V3S4 (P63/m): theory against experiment

### Lattice constant c
| source | value | notes |
|---|---|---|
| DFT (r2SCAN) | 3.235 Å | calculated |
| lab | 3.304 Å | 295 K, diffraction |
| lab | 3.297 Å | 170 K, diffraction |

### Volume
| source | value | notes |
|---|---|---|
| DFT-PBEsol | 15.86 Å³/atom | calculated |
| PET-OMat-S (machine-learned potential) | 16.71 Å³/atom | calculated |
| DFT (r2SCAN) | 18.4 Å³/atom | calculated |
| CHGNet 0.3.0 (machine-learned potential) | 16.62 Å³/atom | calculated |
| DFT-PBE | 16.59 Å³/atom | calculated |
| WC | 16.18 Å³/atom | calculated |
| lab | 16.91 Å³/atom | 170 K, diffraction |
| lab | 16.99 Å³/atom | 295 K, diffraction |
| lab | 16.89 Å³/atom | 100 K, diffraction |

### Lattice constant a
| source | value | notes |
|---|---|---|
| DFT (r2SCAN) | 9.088 Å | calculated |
| lab | 9.118 Å | 295 K, diffraction |
| lab | 9.104 Å | 170 K, diffraction |